Simulation summary

Within PBEsol, YAl3F12 (Im-3m) (remark: doubtful) is found to have a mh* (harmonic average over directions) of 4.532 mₑ.
InGaAsP (Pmc21) was studied in PBE, where its length of lattice vector a equals 4.125 Å, its lattice parameter b equals 7.148 Å, its cell parameter along the c axis equals 6.761 Å, its crystal density equals 4.839 g/cm3, its mean distance to the closest neighbouring atom equals 2.459 Å and its shortest interatomic distance equals 2.385 Å.
The (110) facet of AuAgZn2 (Fm-3m) (6.6-Å-thick slab) was studied in WC (remark: doubtful: it includes the strain energy of another functional's geometry), where its E_surf equals 1.0 J/m^2.
The (100) facet of Co6Pd (C2/m) (11.7-Å-thick slab) was studied in PBEsol, where its mean distance to the closest neighbouring atom equals 2.375 Å, its z_max − z_min of the slab's atomic positions equals 11.05 Å and its shortest interatomic distance equals 2.263 Å.
Within r2SCAN, the (11-20) facet of BeGeAs2 (R3m) (7.6-Å-thick slab) is found to have a calculated Eg^dir of 0.882 eV.
Within r2SCAN, the (110) surface of B11 TiAg (P4/nmm) (4.1 Å film) (remark: doubtful: it includes the strain energy of another functional's geometry) is found to have an E_surf of 1.7 J/m^2.
β-InSe (P63/mmc) was studied in HSE06+D3(BJ)-ATM, where its calculated Eg^dir equals 1.150 eV. When InSe (P63/mmc) is measured, the band gap is 1.34 eV (as the energy of the lowest free exciton, at 17 K, by optical absorption, on a single crystal).
Within SevenNet-l3i5 (machine-learned potential), ordered Mg0.5Zn0.5O (Pmc21) is found to have a heat of formation of -2.0 eV atom⁻¹.
A neutral germanium monovacancy (VGe) in ordered PtGe0.5Si0.5 (Pmc21) (32-atom cell, μi = μi(pure element)) was studied in PET-OMAD-S (machine-learned potential), where its defect formation energy equals 1.3 eV.
Within PBEsol, SrCa3Zn2N4 (Amm2) is found to have a bulk modulus K of 83 GPa.
YScAl2O6 (R3) was studied in AM05 (remark: doubtful), where its mh* (harmonic average over directions) equals 1.206 mₑ.
Within PBEsol, W2CoIr3 (R-3m) (remark: not the ground state) is found to have a magnetic moment per atom of 0.2 μ_B/atom.
GeSiP2 (Cm) was studied in PBE+D3 (remark: doubtful), where its electron effective mass m* equals 0.31 mₑ.
Ga3PAs2 (Pmn21) was studied in PBEsol+D3(BJ) (remark: doubtful: it includes the strain energy of another functional's geometry), where its heat of formation equals -0.3 eV atom⁻¹.
Pb5S2Se2Te (R-3m) was studied in PBEsol, where its length of lattice vector a equals 4.305 Å, its cell parameter along the c axis equals 52.71 Å, its crystal density equals 8.158 g/cm3, its mean distance to the closest neighbouring atom equals 3.021 Å and its shortest interatomic distance equals 2.971 Å.
Within PBEsol, a freestanding sheet of Hf2Zr2Te3Se3S2 (remark: doubtful: it includes the strain energy of another functional's geometry) is found to have a mixing enthalpy ΔH_mix with respect to Hf2Zr2Se3S5 and Hf2Zr2Te5Se3 in the same 2D structure of 0.698 meV atom⁻¹.